Computed values

Calculations on Be₄Te₅Zn [I4̄] with r²SCAN+rVV10 yield an average volume per atom of 23.4 Å³/atom.
With r²SCAN+rVV10, we obtain for Sb₄Ta₃ [C2/m] an average volume per atom of 22.0 Å³/atom.
Calculations on Mo₂O₆Sr [P1] with r2SCAN yield an average volume per atom of 13.4 Å³/atom.
With r2SCAN, we obtain for Ba₃MgTe₄ [P2₁/m] an average volume per atom of 39.5 Å³/atom.
With PBEsol, we obtain for Fe₄Ni₃PtSi₁₆ [P4/mmm] an average volume per atom of 13.1 Å³/atom.
With r²SCAN+rVV10, we obtain for EuN₃Ni₃ [C2/c] an average volume per atom of 11.4 Å³/atom.
Calculations on PdCuC [P-1] with r2SCAN yield an average volume per atom of 11.8 Å³/atom.
Calculations on PtTe₅TiY [P3̄m1] with r²SCAN+rVV10 yield an average volume per atom of 28.4 Å³/atom.
Calculations on WZ aluminum arsenide with r²SCAN+rVV10 yield an average volume per atom of 22.7 Å³/atom. Measurements on AlAs (F-43m) find a volume of 22.67 Å³/atom (diffraction).
Calculations on calcium metavanadate [C2/m] with r²SCAN+rVV10 yield an average volume per atom of 12.0 Å³/atom.
Calculations on YNiNbO5 [Pbam] with r²SCAN+U yield an average volume per atom of 12.1 Å³/atom.
With r2SCAN, we obtain for PtSi₃ [I4mm] an average volume per atom of 19.4 Å³/atom.
Calculations on hexagonal Pd2Ge [P-62m] with r2SCAN yield an average volume per atom of 15.1 Å³/atom.
With r2SCAN, we obtain for FePdW₂ [Cmme] an average volume per atom of 14.8 Å³/atom.
With r2SCAN, we obtain for AsNiSb [Cc] an average volume per atom of 20.4 Å³/atom.
With r2SCAN, we obtain for ordered Sn₀.₈Si₀.₂ [P3] an average volume per atom of 31.9 Å³/atom.
Calculations on MoOs₆Re [P6̄m2] with r2SCAN yield an average volume per atom of 14.2 Å³/atom.
With r2SCAN, we obtain for Al₉Co₂Fe₈Si [P4/m] an average volume per atom of 12.1 Å³/atom.
Calculations on Cr5AlC4 [P63/mmc] with PBEsol yield an average volume per atom of 9.4 Å³/atom.
Calculations on Ag₄CaO₃ [P1̄] with r2SCAN yield an average volume per atom of 16.7 Å³/atom.
Calculations on BaHfNi₂O₆ [Pmm2] with r²SCAN+U yield an average volume per atom of 12.2 Å³/atom.
With r²SCAN+rVV10, we obtain for CsS₁₀Sn₄Y [P1̄] an average volume per atom of 27.2 Å³/atom.
Calculations on AuLaO₄Ru [Pbam] with r2SCAN yield an average volume per atom of 14.5 Å³/atom.
With r2SCAN, we obtain for CdO₄Sc₂ [Fd3̄m] an average volume per atom of 13.0 Å³/atom.